formula; symmetry; case; method; remark; result; measured
tetragonal YAgS4; P4/nbm; (001) surface plane, against: TiO2; r²SCAN+rVV10; -; "semi-local DFT ionization potential (IP) 3.89 eV; electron affinity (semilocal DFT) 2.91 eV"; -
SrMg2Ir; Cmcm; -; DFT-r2SCAN; -; volume per atom 24 Å³ per atom; -
orthorhombic TiRh3Al2; Cmmm; (001) surface plane, sites: 2; the study of adsorption in the RPA (on RPBE's orbitals and structures); -; RPA energy of atop CO relative to its most stable non-atop site 0.36 eV; -
Sc2Ni2SnTe; I-42d; -; r²SCAN+rVV10; -; magnetization M 0.0 Bohr magnetons per atom; -
MgIn4As4Te; C2/m; -; r²SCAN+rVV10; -; "ρ 5.22 g/cm³; cohesive energy of the solid 3.10 eV atom⁻¹; electronic DOS g(E_F) 0.16 per eV per atom"; -
B8SbAs5P2; Pm; -; DFT-HSE06; -; calculated E_gap 1.6 eV; -
monoclinic AlBO3; C2/c; -; r²SCAN+rVV10; -; heat of formation -3.0 eV atom⁻¹; -
triclinic Mg9Ni6Ga4O21; P-1; -; DFT-HSE06; -; "calculated direct gap E_g^dir 4.73 eV; ρ 5.16 g/cm³; E_hull (compound itself excluded from the hull) 50 meV/atom"; -
monoclinic CmSb12As11Te36; Cm; -; DFT-HSE06; -; calculated E_gap 0.6 eV; -
monoclinic Y3W2SbO12; P2; -; DFT-r2SCAN; -; magnetization M 0.0 Bohr magnetons per atom; -
rhombohedral CaZrN2; R-3m; -; DFT-r2SCAN; -; heat of formation -1.8 eV atom⁻¹; -
rhombohedral FeNi3Si4; R3; -; DFT-r2SCAN; -; "ρ 6.55 g/cm³; E_hull (compound itself excluded from the hull) 37 meV/atom; cohesive energy of the solid 5.06 eV atom⁻¹; electronic DOS g(E_F) 0.29 per eV per atom"; -
CoRuAlSi; P4/nmm; -; DFT-r2SCAN; -; "E_hull (compound itself excluded from the hull) 20 meV/atom; electronic DOS g(E_F) 0.19 per eV per atom"; -
monoclinic Ba4Ge3O10; C2/c; -; DFT-r2SCAN; -; calculated direct gap E_g^dir 4.36 eV; -
monoclinic Ba24RhN7F24; Cm; -; r²SCANh; -; heat of formation -2.9 eV atom⁻¹; -
tetragonal ordered Mg0.25Cd0.75Pd; I4/mmm; -; DFT-r2SCAN; -; volume per atom 17 Å³ per atom; -
tetragonal Th11O12Te10; I4/mmm; -; r²SCAN+rVV10; -; "ρ 9.57 g/cm³; E_hull (compound itself excluded from the hull) 6 meV/atom; cohesive energy of the solid 6.96 eV atom⁻¹"; -
monoclinic Zn2PtO4; P2/c; (10-1) surface plane; DFT-r2SCAN; may be polar; surface formation energy 1.5 J/m²; -
cubic Ir4Zn3Ga; Im-3m; (110) surface plane; DFT-r2SCAN; -; "E_ads(H) from r2SCAN -0.72 eV; E_ads of OH (r2SCAN) 0.09 eV; difference in adsorption energy (H minus OH) at the r2SCAN level -0.81 eV"; -
rhombohedral SrHf(BO3)2; R-3; -; r²SCAN+U, at the ground state's structure; -; estimated E_C − E_5d(Ce³⁺) 1.58 eV; -
rock-salt SrSe; Fm-3m; -; r²SCAN+rVV10; -; volume per atom 30 Å³ per atom; volume = 30.23 Å³/atom (diffraction)
tetragonal Rb2WO4; I4/mmm; -; DFT-r2SCAN; -; "ρ 6.22 g/cm³; cohesive energy of the solid 5.20 eV atom⁻¹"; -
trigonal MgGa4SnTe4I4; P3m1; -; DFT-r2SCAN; -; "shear modulus 9 GPa; Young's modulus 22 GPa"; -
cubic Pa4Re7Ge6; Im-3m; -; DFT-r2SCAN; -; magnetization M 0.0 Bohr magnetons per atom; -